LDA run on yttrium scandium gallium nitride YScGa2N4 (P4mm) finished: computed direct band gap = 0.327 eV
SCAN run on hexagonal diamond elemental silicon, +2% biaxial strain in the (0001) plane finished: computed direct band gap = 1.077 eV [lab value: unstrained Si (diamond, Fd-3m): smallest direct gap = 3.4 eV (approximate)]
PBE run on ScInN2 (P-4m2), +0.5% biaxial strain in the (001) plane finished: computed direct band gap = 1.825 eV
PBE run on 2H-SiC (P63mc) finished: computed direct band gap = 4.007 eV [lab value: SiC (3C, F-43m): smallest direct gap = 6.0 eV (298 K)]
PBE run on B3N2As (I-4m2), -1.6% biaxial strain in the (001) plane finished: computed direct band gap = 0.899 eV
PBEsol run on calcium molybdenum oxide (I4_1/a), on the lattice of SrMoO4 finished: computed direct band gap = 3.451 eV [lab value: unstrained CaMoO4 (tetragonal scheelite, I41/a): band gap = 4.5 eV (single crystal, optical absorption)]
GW (G₀W₀@LDA) run on rubidium platinum carbide Rb2PtC2 (P-3m1), on the lattice of Cs2PtC2 finished: computed direct band gap = 1.412 eV
GW (G₀W₀@PBE) run on CuPt-type In0.5Al0.5P finished: computed direct band gap = 2.388 eV [lab value: In0.5Al0.5P (alloy, F-43m): smallest direct gap = 2.69 eV (film, 5 K)]
PBEsol run on half-Heusler LuPdSb (F-43m) finished: computed direct band gap = 0.714 eV
PBEsol run on cubic strontium difluoride, -0.75% biaxial strain in the (110) plane finished: computed direct band gap = 6.966 eV
HSEsol run on gallium monoarsenide, +2.25% shear strain between [110] and [001] finished: computed direct band gap = 1.090 eV [lab value: unstrained GaAs (cubic, F-43m): band gap = 1.35 eV]
LAK run on ordered ZnS0.5Te0.5 (R3m), +1.5% biaxial strain in the (0001) plane finished: computed direct band gap = 1.041 eV
PBEsol run on ordered Mg0.5Cd0.5Se (R3m) finished: computed direct band gap = 1.247 eV
r²SCAN0 run on CdHgSeTe (R3m) finished: computed direct band gap = 1.268 eV
r²SCAN+SOC run on zinc-blende Si0.5Ge0.5 finished: computed direct band gap = 2.075 eV
PBEsol run on rock-salt potassium fluoride, +1.5% biaxial strain in the (001) plane finished: computed direct band gap = 5.985 eV [lab value: unstrained KF (Fm-3m): band gap = 10.9 eV]
GW (G₀W₀@PBE) run on rutile magnesium difluoride finished: computed direct band gap = 11.41 eV [lab value: band gap = 12.0 eV]
HSE06 run on aluminium arsenide, +0.75% uniaxial strain along [111] finished: computed direct band gap = 2.805 eV [lab value: unstrained AlAs (zincblende, F-43m): smallest direct gap = 3.1 eV (low temperature)]
PBEsol run on GaBPSb (P3m1), +4.5% biaxial strain in the (0001) plane finished: computed direct band gap = 0.212 eV
HSE06@PBE run on wurtzite boron nitride, +2% biaxial strain in the (10-10) plane, other dimensions held finished: computed direct band gap = 9.709 eV [lab value: BN (hexagonal (layered), P63/mmc): smallest direct gap = 6.42 eV (film, 300 K, photocurrent excitation spectroscopy)]
HSE06@PBE run on chalcopyrite silver gallium ditelluride finished: computed direct band gap = 1.101 eV [lab value: band gap = 1.32 eV (chalcopyrite, 298 K, direct)]
GW (G₀W₀@PBEsol) run on antifluorite dilithium oxide, -2% biaxial strain in the (001) plane finished: computed direct band gap = 8.212 eV
GW (G₀W₀@PBE) run on InBN2 (P-4m2), -3% biaxial strain in the (001) plane, other dimensions held finished: computed direct band gap = 1.645 eV
HSE06 run on ordered Cd0.5Zn0.5S (P-4m2) finished: computed direct band gap = 2.639 eV